Task: estimate the HSE06 hybrid DFT result for monoclinic SnWMo2O8 (space group Cm, monoclinic) (temperature: 300).
Answer: lattice thermal cond. κ_latt ∥ c (T = 300 K, HSE06, Boltzmann eq.) 17.18 W/m-K

Task: estimate the HSE06 hybrid DFT result for orthorhombic potassium cuprate(III) (space group Cmcm, orthorhombic) (temperature: 300).
Answer: lattice thermal cond. κ_latt ∥ c (T = 300 K, HSE06, Boltzmann eq.) 14.90 W/m-K

Q: What does HSE06 hybrid DFT give for anatase HfO2 (space group I41/amd) (temperature: 300, grain: 20)?
A: The lattice thermal cond. κ_latt ∥ c (T = 300 K, HSE06, Boltzmann eq.) is 10.23 W/m-K.
In experiments on HfO2 (phase not stated), the thermal conductivity is 1.7 W/(m K) (typical insulator ceramic).

Q: What does HSE06 hybrid DFT give for MgTi2Ge2O9 (space group C2/c) (temperature: 300)?
A: The lattice thermal cond. κ_latt ∥ c (T = 300 K, HSE06, Boltzmann eq.) is 7.98 W/m-K.

Task: estimate the HSE06 hybrid DFT result for monoclinic ZnBeVBO6 (space group C2, monoclinic) (temperature: 300, grain: 20).
Answer: lattice thermal cond. κ_latt ∥ c (T = 300 K, HSE06, Boltzmann eq.) 9.91 W/m-K

Task: estimate the HSE06 hybrid DFT result for orthorhombic potassium bismuthate (space group Cmcm, orthorhombic) (temperature: 300).
Answer: lattice thermal cond. κ_latt ∥ c (T = 300 K, HSE06, Boltzmann eq.) 9.76 W/m-K

Q: What does HSE06 hybrid DFT give for monoclinic aluminum titanate (space group Cc, monoclinic) (temperature: 300)?
A: The lattice thermal cond. κ_latt ∥ c (T = 300 K, HSE06, Boltzmann eq.) is 11.54 W/m-K.
In the lab, Al2TiO5 (tialite, Cmcm) shows a thermal conductivity of 2 W/(m K) (ceramic, sintered at 1500 C, density only 2.9-3.0 g/cm3).

Task: estimate the HSE06 hybrid DFT result for ZrCuSiAs-type LaZnAsO (space group P4/nmm, tetragonal) (temperature: 300).
Answer: lattice thermal cond. κ_latt ∥ c (T = 300 K, HSE06, Boltzmann eq.) 2.95 W/m-K

Q: What does HSE06 hybrid DFT give for trigonal BaMgPdPtO6 (space group P-31m, trigonal) (temperature: 300)?
A: The lattice thermal cond. κ_latt ∥ c (T = 300 K, HSE06, Boltzmann eq.) is 2.56 W/m-K.

Q: What does HSE06 hybrid DFT give for trigonal CaBi3Ge3As5O24 (space group P3, trigonal) (temperature: 300)?
A: The lattice thermal cond. κ_latt ∥ c (T = 300 K, HSE06, Boltzmann eq.) is 2.89 W/m-K.

Q: What does HSE06 hybrid DFT give for trigonal Mg2BeTa6O11 (space group P3m1, trigonal) (temperature: 300)?
A: The lattice thermal cond. κ_latt ∥ c (T = 300 K, HSE06, Boltzmann eq.) is 4.81 W/m-K.

Q: What does HSE06 hybrid DFT give for hexagonal BaLaY3Si3O13 (space group P63, hexagonal) (temperature: 300)?
A: The lattice thermal cond. κ_latt ∥ c (T = 300 K, HSE06, Boltzmann eq.) is 1.47 W/m-K.

Task: estimate the HSE06 hybrid DFT result for 3C-SiC (space group F-43m) (temperature: 300).
Answer: lattice thermal cond. κ_latt ∥ c (T = 300 K, HSE06, Boltzmann eq.) 529.86 W/m-K
In the lab, it shows a thermal conductivity of 5 W/(cm K) (β (cubic, 3C)).

Task: estimate the HSE06 hybrid DFT result for trigonal LaCeCuO4 (space group P3m1, trigonal) (temperature: 300, grain: 50).
Answer: lattice thermal cond. κ_latt ∥ c (T = 300 K, HSE06, Boltzmann eq.) 5.10 W/m-K and bulk-normalised phonon thermal conductivity κph/κph,bulk at grain size d = 50 nm and T = 300 K (HSE06) 54 %

Q: What does HSE06 hybrid DFT give for beta-silicon nitride (temperature: 300)?
A: The lattice thermal cond. κ_latt ∥ c (T = 300 K, HSE06, Boltzmann eq.) is 317.00 W/m-K.
In experiments on it, the thermal conductivity is 180 W/(m K) (along c, 300 K).

Q: What does HSE06 hybrid DFT give for TlCuCd2Sb2Se4S2 (space group I-4) (temperature: 300)?
A: The lattice thermal cond. κ_latt ∥ c (T = 300 K, HSE06, Boltzmann eq.) is 0.28 W/m-K.